According to PBEsol+D3, S substituting for As (next to 2 B) in In2GaBAs4 [Pmm2] (1 in 16) (remark: doubtful: the moment doesn't fit the electron count, so bands are partly filled on this k-mesh) has a net spin moment of the cell of 0.748 μB and a largest spin moment on one atom of 0.394 μB.
According to optB88-vdW, the (010) surface plane of SnCsFBr2 [No. 11] (thickness t = 10.9 Å) has a calculated band gap of 2.26 eV.
At the DFT (LDA) level, ordered Ta1.5Nb0.5VC3 [No. 99] shows a density of states within about 0.4 eV of the Fermi level of 0.452 states/eV per atom.
According to DFT-PBEsol, Ag7Co9 [No. 156] has a formation energy of 0.29 eV/atom.
According to WC, a substitutional Zn impurity at the Cu site (Zn_{Cu}) (next to 8 Cu) in Cu4Pd3 [No. 148] (sublattice concentration 1/16) (remark: doubtful) has a density of states within about 0.4 eV of the Fermi level of 0.448 states/eV per atom.
According to MS-PBEl, the (10-10) surface of Y3Ag3Si2Ge [P-62m] (6.0 Å film) has a work function of 2.87 eV.
According to HSE12s, ordered W0.5Mo0.5S2 [No. 8] has a calculated band gap of 1.36 eV. Experiment gives W0.5Mo0.5S2 (alloy, P63/mmc) a band gap of 1.4 eV (photoluminescence at ambient conditions).
At the vdW-DF-cx level, a substitutional O impurity at the N site (O_{N}) (site 2 of 2) in Hf5N4 [No. 166] (sublattice concentration 1/16) shows a density of states within about 0.4 eV of the Fermi level of 0.417 states/eV per atom.
According to MS0, a substitutional Na impurity at the Ba site (Na_{Ba}) (site 2 of 3) in Ta2Ba4O9 [No. 176] (sublattice concentration 1/8) (remark: doubtful) has a net spin moment of the cell of 1 μB and a largest spin moment on one atom of 0.113 μB.
At the DFT-HSE06 level, a neutral Se-on-S antisite (site 3 of 3) in W3MoS6Se2 [P-6m2] (36-atom cell) shows a calculated widest gap near the Fermi level of 0.769 eV and a calculated gap between filled and empty levels of 0.769 eV.
At the DFT (LDA) level, a two-dimensional structure of TaHfSSe3 [No. 6] (number of layers: 2) (remark: doubtful) shows a work function of 5.24 eV.
According to HISS+SOC, the (010) surface plane of cotunnite hafnium(IV) oxide [No. 62] (thickness t = 6.6 Å) (remark: doubtful: it includes the strain energy of another functional's geometry) has a surface energy of 0.88 J/m2.